Computed values

δ-gallium selenide in P63mc by PBE+D3(BJ) -> calculated band gap 0.82 eV; vs observed: GaSe (P63mc): band gap 2.3 eV (film, 3 layers, 77 K, scanning tunnelling spectroscopy)
TaNbC2 in P-6m2, neutral C vacancy (next to 3 Nb and 2 Ta), 32-atom cell, from the pure elements by DFT (PBEsol) -> formation energy 1.61 eV